Nb₂C (space group P3̄m1), -1% biaxial strain in the (0001) plane by MACE-MPA-0 (machine-learned potential) → energy relative to the unstrained cell 4.010 meV/atom, mean in-plane stress, positive in tension -4.663 GPa
ordered W₀.₇₅Mo₀.₂₅SSe (space group Cm), -0.8% biaxial strain in the (100) plane by PBE+D3(BJ) (remark: doubtful) → mean electron effective mass 0.51 electron masses
diaspore (AlHO2) (space group Pnma) by MACE-MPA-0 (machine-learned potential) → volume 8 Å³ per atom [observed: volume = 7.38 Å³/atom (diffraction)]
Au₂CuSn₃ (space group C2/m), +2% uniaxial strain along [010] by MACE-MPA-0 (machine-learned potential) → volume 22 Å³ per atom
cubic Li₃Bi by PBEsol+SOC → lowest optical phonon at the zone centre (negative if imaginary) 163.7 cm⁻¹
InGaAlAs₃ (space group Pmm2) by PBEsol → lattice constant a 4.110 Å, lattice constant b 12.35 Å, lattice constant c 5.808 Å, density 4.916 g/cm³, mean distance to the nearest neighbour 2.488 Å, shortest distance from As to its first shell of neighbours 2.453 Å
wurtzite CdSe (space group P63mc), +1.2% biaxial strain in the (0001) plane by PBE (remark: without LO-TO splitting) → highest zone-center phonon frequency 172 cm⁻¹
Fe₁₂Co₁₀ZnB₆ (space group Fm3̄m) by PBE → net magnetic moment 1.3 μB per atom
RuCuAl2 (space group P4mm) by PBEsol → volume 13 Å³ per atom
hexagonal Gd2O3 (space group P-3m1), -1% biaxial strain in the (0001) plane by PBEsol (remark: doubtful) → mean electron effective mass 3.19 electron masses
InS (space group P6₃/mmc) by LDA → lowest optical phonon at the zone centre (negative if imaginary) 21.49 cm⁻¹
ordered Sn₀.₂₅Ge₀.₃₇₅Si₀.₃₇₅ (space group R3m) by SCAN (remark: doubtful: it includes the strain energy of another functional's geometry) → formation energy 0.1 eV per atom
NbMo (space group R3̄m) by r2SCAN → density of states within about 0.2 eV of the Fermi level 0.864 states/eV per atom, mean Fermi velocity 6.031 10⁵ m/s, energy relative to the P2/m structure 339.4 meV/atom
zinc-blende GaN (space group F4̄3m) by SevenNet-0 (machine-learned potential) → volume 12 Å³ per atom [observed: GaN (P63mc): volume = 11.52 Å³/atom (diffraction)]
CdMgBr2I2 (space group Pmm2) by PBE+D3(BJ)+SOC → mean electron effective mass 0.32 electron masses
SnGe2O6 (space group C222), at 2.5 GPa by SCAN → calculated band gap 3.3 eV
ordered Mg₀.₅Zn₀.₅O (space group Pmmn), +1.2% uniaxial strain along [001] by PET-OMAD-S (machine-learned potential) → volume 10 Å³ per atom
B3 BeS, +1.5% uniaxial strain along [001] by HSE06@PBE → calculated band gap 4.0 eV [observed: unstrained BeS (F-43m): band gap = 5.5 eV]
ZnIn₂Se₄ (space group Fd3̄m) by PBE → volume 26 Å³ per atom [observed: ZnIn2Se4 (I-4): volume = 26.60 Å³/atom (diffraction)]
ordered Si₀.₅Ge₂.₅N₄ (space group Pm) by LDA → mean electron effective mass 0.31 electron masses
TaWSe₄ (space group P6̄m2), +1% biaxial strain in the (0001) plane by rev-vdW-DF2 → density of states within about 0.2 eV of the Fermi level 0.437 states/eV per atom, energy relative to the unstrained cell 2.651 meV/atom, mean in-plane stress, positive in tension 2.052 GPa
TaP (space group I4₁md), -2.4% uniaxial strain along [100], other dimensions held by PBEsol → energy relative to the unstrained cell 11.01 meV/atom, uniaxial stress, positive in tension -9.683 GPa
hcp Au (space group P63/mmc) by BLYP → volume 20 Å³ per atom [observed: volume = 17.77 Å³/atom (diffraction)]
HfMoN₂ (space group P6̄m2) by r2SCAN → volume 11 Å³ per atom